## Sn$_{2}$GeSiO$_{8}$ (Pm, #6), +1.5% biaxial strain in the (001) plane, other dimensions held
HSE06@PBE results
calculated bandgap energy: 2.96 eV

## MgZn4S5 (R3m), +1% biaxial strain in the (0001) plane
DFT-LDA results
effective mass of electrons: 0.18 m0

## Cu2OS (P21/m)
SCAN results
calculated bandgap energy: 0.00 eV

## Ru2Si (Pnma), +2% biaxial strain in the (100) plane
r2SCAN meta-GGA results
mean atomic volume: 13.3 Å3/atom

## Co$_{2}$RhIr (R$\bar{3}$m, #166)
RPBE results
density of states within about 0.2 eV of the Fermi energy: 1.401 states/eV per atom
mean magnitude of the group velocity on the Fermi surface: 3.546 10⁵ m/s
near-E$_{F}$ spin polarization: -16.83 %
largest single-site spin moment (m$_{max}$): 1.657 Bohr magnetons

## ZrO2 (P42/nmc), -3% biaxial strain in the (100) plane
DFT-LDA results
effective mass of electrons: 0.74 m0

## InAlBi2 (P-4m2), +2.4% biaxial strain in the (001) plane
revPBE results
elastic strain energy: 5.948 meV/atom
average of the two in-plane principal stresses (tension taken as positive): 1.071 GPa

## chalcopyrite copper gallium diselenide, +1% biaxial strain in the (001) plane
MACE-MPA-0+D3(BJ) (machine-learned potential) results
remark: without LO-TO splitting
maximum zone-center phonon frequency (no LO-TO splitting): 237 cm-1
observed: unstrained CuGaSe2 (chalcopyrite, I-42d): highest zone-centre phonon 273 cm⁻¹ (single crystal, E mode, Raman)

## ordered Cd$_{0.25}$Zn$_{0.75}$S (P3m1, #156)
PBE0@PBE results
calculated bandgap energy: 3.28 eV
observed: Cd0.25Zn0.75S (alloy, P63mc): band gap 3.2 eV (film, optical absorption)

## La2CrO6 (I-42m)
DFT (PBEsol) results
E$_{form}$: -2.86 eV atom⁻¹

## HfZrS2Se2 (P-3m1), +2% biaxial strain in the (0001) plane
GW (G0W0 from PBE) results
calculated min. direct gap: 1.836 eV

## AuPt (R$\bar{3}$m, #166), +0.8% biaxial strain in the (0001) plane
r2SCAN meta-GGA results
calculated bandgap energy: 0.00 eV
observed: unstrained Au0.5Pt0.5 (alloy): band gap 0 eV (metallic, no gap)

## Ga2AsBr (No. 160), +1% biaxial strain in the (0001) plane
rev-vdW-DF2 results
remark: without LO-TO splitting
maximum zone-center phonon frequency (no LO-TO splitting): 260 cm-1

## ordered Al$_{0.5}$Ga$_{1.5}$O$_{3}$ (R3, #146)
r2SCAN meta-GGA results
mean atomic volume: 9.3 Å3/atom

## silicon carbide (P6$_{3}$mc, #186), +1.6% biaxial strain in the (0001) plane
GFN1-xTB (tight binding) results
effective mass of electrons: 0.59 m0
observed: unstrained SiC (α, wurtzite, P63mc): electron mass 0.6 m_e

## hexagonal chromium disilicide, +1% uniaxial strain along [0001]
SevenNet-0 (machine-learned potential) results
mean atomic volume: 11.9 Å3/atom
observed: unstrained CrSi2 (P6422): volume 12.02 Å³/atom (diffraction)

## Ga$_{3}$In$_{2}$YSc$_{3}$Sb$_{9}$ (P31m, #157)
DFT (PBE) results
calculated bandgap energy: 0.00 eV

## Cu$_{3}$Pd$_{3}$CoMn (P$\bar{4}$m2, #115)
SevenNet-l3i5 (machine-learned potential) results
lowest zone-center optical phonon frequency (negative if imaginary): 77.16 cm-1

## NiRu$_{3}$Si$_{4}$ (Pm, #6), -3.6% biaxial strain in the (100) plane
LDA (VWN) results
density of states within about 0.2 eV of the Fermi energy: 0.361 states/eV per atom

## iron(III) niobate (Cmmm, #65)
DFT (PBEsol) results
remark: not the ground state
calculated bandgap energy: 0.00 eV
observed: FeNbO4 (alloy, Pbcn): band gap 2.08 eV (photoelectrochemical spectral response)

## RbZn4As3 (P4/mmm)
PW91 results
calculated bandgap energy: 0.00 eV
observed: band gap 0.58 eV (polycrystal, Arrhenius fit of intrinsic resistivity above 595 K)

## delta-tungsten mononitride (P$\bar{6}$m2, #187)
DFT (PBE) results
mean atomic volume: 10.4 Å3/atom
observed: volume 10.23 Å³/atom (diffraction)

## Pd$_{2}$CoSi$_{6}$ (I4/mmm, #139)
DFT (PBEsol) results
density of states within about 0.2 eV of the Fermi energy: 0.221 states/eV per atom

## fcc Fe (Fm-3m)
MEAM (force field) results
remark: not the ground state
G$_{H}$: 42.90 GPa
Young's modulus (Voigt–Reuss–Hill average): 118.8 GPa
single-crystal elastic constant C11: 193.4 GPa
single-crystal elastic constant C12: 162.0 GPa
single-crystal elastic constant C44: 81.80 GPa
observed: Young's modulus 120 GPa (austenite (fcc), 1185 K, dynamic technique), C11 154 GPa (γ (fcc), single crystal, 1428 K, adiabatic, approximate), C12 122 GPa (γ (fcc), single crystal, 1428 K, adiabatic, approximate), C44 77 GPa (γ (fcc), single crystal, 1428 K, adiabatic, approximate); Fe (α, Im-3m): shear modulus 82 GPa (293 K)